First-principles data

With PBE, we obtain for YCo4Ni (P-6m2) (+6.75% shear strain between [11-20] and [0001]) a net magnetic moment of 0.98 μB/atom.
With LDA, we obtain for a two-dimensional (2D) nanosheet of TiSnSe₄ (biaxial in-plane strain ε = -0.75%) a density of states within about 0.2 eV of the Fermi level of 0.207 states/eV per atom, an energy relative to the unstrained cell of 1.127 meV/atom and a mean in-plane stress, positive in tension of -0.650 N/m.
With LDA, we obtain for orthorhombic HFeSe₂ (Pnnm, orthorhombic) a density of states within about 0.2 eV of the Fermi level of 0.598 states/eV per atom, a spin polarisation near the Fermi level of 8.60 % and a largest spin moment on one atom of 0.552 μB.
With r²SCAN, we obtain for α-bismuth niobate (shear strain of +1.5% between the [100] and [010] directions) (remark: doubtful) a mean electron effective mass of 1.08 m_e.
With PBE, we obtain for hexagonal zinc selenide ((0001) plane strained biaxially by -1%) a strain normal to the (0001) plane of 0.559 %.
With r²SCAN, we obtain for trigonal Ge₂Bi₂O₅ (P3̄m1, trigonal) a density of states within about 0.2 eV of the Fermi level of 0.073 states/eV per atom.
With TPSS, we obtain for trigonal SnTiS₂Se₂ (P3m1, trigonal) a density of states within about 0.2 eV of the Fermi level of 0.523 states/eV per atom.
With PET-OMAD-S (machine-learned potential), we obtain for orthorhombic LiGe₂C₄ (Amm2, orthorhombic) (remark: doubtful: it relaxed to a cell whose proportions differ from the given one's by over 8%) a lowest optical phonon at the zone centre (negative if imaginary) of -65.04 cm⁻¹.
With PET-MAD-S 1.6 (machine-learned potential), we obtain for rhombohedral BiAlO₃ (-2.4% [0001] uniaxial strain) a volume of 10.9 Å³/atom.
Measurements on LiBr0.2Cl0.8 (alloy, Fm-3m) find a highest zone-centre phonon of 189 cm⁻¹ (film, 295 K, far-infrared transmission minimum). With PET-OMAD-S (machine-learned potential), we obtain for tetragonal Li₅Cl₄Br (I4/mmm, tetragonal) (P = 8 GPa) (remark: without LO-TO splitting) a highest zone-center phonon frequency of 436 cm-1.
As measured, La (hexagonal, P63/mmc) has a density of 6.15 g/cm³. With PBE, we obtain for hcp La (P63/mmc) a density of 6.120 g/cm³, a mean distance to the nearest neighbour of 3.740 Å, a lattice constant a of 3.787 Å, a lattice constant c of 6.068 Å and a mean distance from the La site to its 12 nearest neighbours of 3.764 Å.
Calculations on trigonal HfTaNb₂N₄ (P3m1, trigonal) (P3m1 configuration, 10% heteroatomic pairs) with PBE yield an energy relative to the P-6m2 order with 40% unlike pairs of 3.002 meV/atom.
Calculations on W2MnNi3Ga2 (Pn-3m) with PBE yield a largest spin moment on one atom of 0.930 μB.
Calculations on monoclinic Sn₄SiGe₃ (Pm, monoclinic) with SCAN (remark: doubtful: it includes the strain energy of another functional's geometry) yield a formation energy of 0.13 eV/atom.
Calculations on cubic CsNbS₃ (Pm3̄m, cubic) with r²SCAN yield a formation energy of -1.14 eV/atom.
With r²SCAN, we obtain for hexagonal MgGdGa (P6̄2m, hexagonal) a net magnetic moment of 2.36 μB/atom.
With PBE, we obtain for trigonal Ni₃SSe₂ (P3m1, trigonal) a volume of 17.4 Å³/atom.
With revPBE, we obtain for monoclinic Ni₄SiGe₃ (Pm, monoclinic) a density of states within about 0.2 eV of the Fermi level of 0.290 states/eV per atom.
With PBEsol, we obtain for rhombohedral ScBiO₃ (R3c, rhombohedral) a formation energy of -2.46 eV/atom.
With r²SCAN, we obtain for orthorhombic Ba₃HfZr₂O₉ (Amm2, orthorhombic) (with the lattice vectors of Ba₃HfTi₂O₉) a calculated smallest direct gap of 3.962 eV.
In experiments on unstrained Mg3P2 (Ia-3), the band gap is 1.6 eV (approximate value). With PBE0@PBE, we obtain for trigonal Mg₃P₂ (magnesium phosphide) (P3̄m1, trigonal) ((0001) plane strained biaxially by +1%) a calculated band gap of 2.46 eV.
With optB88-vdW, we obtain for tetragonal HfTiC₂ (P4/mmm, tetragonal) an elastic constant C33 of 510.1 GPa, an elastic constant C44 of 168.6 GPa, a Poisson's ratio (Hill average) of 0.199, a longitudinal speed of sound in a polycrystal of 7.264 km/s, a transverse speed of sound in a polycrystal of 4.451 km/s and an elastic Debye temperature of 649.0 K.
Calculations on rhombohedral CdZnSeTe (R3m, rhombohedral) ((101̄0) biaxial strain, ε∥ = +2.4%, ε⊥ = 0) with MACE-MPA-0 (machine-learned potential) yield a lowest optical phonon at the zone centre (negative if imaginary) of 39.01 cm⁻¹.
Calculations on rhombohedral Al₂PAs (R3m, rhombohedral) with MACE-MPA-0+D3(BJ) (machine-learned potential) yield a volume of 21.4 Å³/atom.